Computed values

When WS2 (P-6m2) is calculated with r2SCAN+D4, the volume per atom is 20 Å^3/atom. As measured, WS2 (R3m) has a volume of 17.74 Å³/atom (diffraction).
When SnO2 (Pnma) is calculated with r2SCAN+rVV10, the volume per atom is 13 Å^3/atom. In the lab, SnO2 (P42/mnm) shows a volume of 11.91 Å³/atom (diffraction).
We ran PBEsol on SrOsSi3 (I4mm) and found that its PBEsol (∂P/∂T)_V at room temperature is 3.42 MPa/K.
When ZnIn<sub>4</sub>Sb<sub>5</sub> (I-4, tetragonal) is calculated with r2SCAN+rVV10, the magnetization M is 0.0 μ_B/atom.
We ran r2SCAN+D4 on Y<sub>2</sub>ONCl (I-4m2, tetragonal) and found that its magnetization M is 0.0 μ_B/atom.
When NiTl (P6/mmm, hexagonal) is calculated with r2SCAN+rVV10, the volumetric mass density is 12.29 g/cm^3, the decomposition energy ΔE<sub>d</sub> (compound minus competing phases) is 106 meV/atom, the E<sub>coh</sub> is 3.53 eV/atom and the D(E<sub>F</sub>) is 0.50 per eV per atom.
When Mn3GeS4 (Pm-3m) is calculated with r2SCAN+rVV10, the largest atom-resolved magnetic moment is 4.30 μ_B, the magnetic polarization J is 0.00 T and the ferromagnetic stabilization energy relative to the lowest competing magnetic order is -113 meV per magnetic atom.
We ran HSE06, on the structure from r2SCAN, of the electrons alone, at long wavelengths on CsGaO<sub>2</sub> (Cmc2<sub>1</sub>, orthorhombic) and found that its n (HSE06) is 1.645 and its optical birefringence from the HSE06 hybrid functional is 0.054.
When RuAsP (P2<sub>1</sub>/c, monoclinic) is calculated with r2SCAN+rVV10, the volume per atom is 16 Å^3/atom.
When Sn<sub>3</sub>Te<sub>2</sub>I<sub>2</sub> (R-3m, rhombohedral) is calculated with r2SCAN+rVV10, the m<sub>h</sub>* along the heaviest direction is 0.70 m_e, the energy separation between the highest and second-highest valence bands at the VBM k-point is 1.09 eV, the smallest splitting between the lowest and next conduction bands near the conduction band minimum is 0.22 eV, the smallest separation ΔE<sub>min</sub> to the next band for near-edge hole states is 0.75 eV and the average in-plane m<sub>h</sub>* is 0.13 m_e.
We ran r²SCAN on Ga<sub>2</sub>Al<sub>7</sub> (Cmmm, orthorhombic) and found that its volumetric mass density is 3.73 g/cm^3, its decomposition energy ΔE<sub>d</sub> (compound minus competing phases) is 29 meV/atom, its E<sub>coh</sub> is 3.40 eV/atom and its D(E<sub>F</sub>) is 0.35 per eV per atom.
When BiNbS2 (P-6m2) is calculated with r2SCAN+rVV10, the minimum plasma frequency over all directions is 1.49 eV, the highest Drude plasma frequency along any direction is 6.34 eV, the RMS Fermi velocity v<sub>F</sub>,rms is 12.31 10⁵ m/s, the ρλ is 23.3 10⁻¹⁶ Ω m², the ρλ figure of merit along the optimum axis is 16.4 10⁻¹⁶ Ω m² and the ρλ figure of merit along the least favorable axis is 140.5 10⁻¹⁶ Ω m².